wurtzite GaP in P63mc by AM05 => volume 20 Å³/atom; vs lab value: GaP (F-43m): volume = 20.24 Å³/atom (diffraction)